Computed values

Hf$_{2}$PtV$_{3}$ (R-3m)
functional: PBEsol
density of states within about 0.2 eV of the Fermi energy: 0.807 states/eV per atom

AgLiRh$_{4}$ (Pmmm)
functional: MACE-MPA-0 (machine-learned potential)
atomic volume: 14 Å^3/atom

MoW2H3 (Cmcm)
functional: PBEsol
v$_{L}$ (polycrystal): 5.962 km s⁻¹
transverse sound velocity v$_{t}$ of the polycrystalline aggregate: 3.374 km s⁻¹
elastic Debye temperature θ$_{D}$: 543.9 K

AsBiGaIn (I2$_{1}$2$_{1}$2$_{1}$)
functional: PBEsol
shear modulus (VRH average): 21.55 GPa
Young's modulus E in the Hill approximation: 56.21 GPa
Poisson's ratio from the Hill-averaged bulk and shear moduli: 0.304
v$_{L}$ (polycrystal): 3.419 km s⁻¹
transverse sound velocity v$_{t}$ of the polycrystalline aggregate: 1.815 km s⁻¹
elastic Debye temperature θ$_{D}$: 194.9 K

monoclinic nickel diphosphide (C2/c), +3% biaxial strain in the (010) plane, other dimensions held
functional: vdW-DF-cx
E$_{strained}$ − E$_{unstrained}$: 22.62 meV/atom
mean in-plane stress (negative in compression): 7.766 GPa

Au$_{2}$Cs$_{2}$KP$_{2}$Rb (Pm), at 2 GPa
functional: GW (G0W0 from r2SCAN)
computed lowest direct bandgap: 1.641 eV

Zr2Al3Ge (Pmm2)
functional: HSE12s
atomic volume: 18 Å^3/atom

Ta$_{2}$V$_{3}$W (R-3m)
functional: PBEsol
density of states within about 0.2 eV of the Fermi energy: 0.566 states/eV per atom
shear modulus (VRH average): 88.37 GPa
Young's modulus E in the Hill approximation: 235.3 GPa
C$_{11}$: 339.5 GPa
C$_{12}$: 174.6 GPa
C$_{13}$: 175.5 GPa

MnO$_{3}$Pt (R-3)
functional: HSE06
remark: doubtful: it includes the strain energy of another functional's geometry
ΔH$_{f}$: -1.1 eV atom⁻¹

Al$_{2}$AsBi$_{3}$In$_{2}$ (P3m1)
functional: PBEsol
C$_{44}$: 15.82 GPa
Poisson's ratio from the Hill-averaged bulk and shear moduli: 0.307
v$_{L}$ (polycrystal): 3.294 km s⁻¹
transverse sound velocity v$_{t}$ of the polycrystalline aggregate: 1.737 km s⁻¹
elastic Debye temperature θ$_{D}$: 181.4 K

Ag$_{3}$Y$_{2}$ (I4/mmm)
functional: r2SCAN
bulk resistivity at room temperature: 25 μΩ cm

zinc-blende lead(II) telluride
functional: LDA
atomic volume: 45 Å^3/atom
experiment: PbTe (Fm-3m): volume 33.90 Å³/atom (diffraction)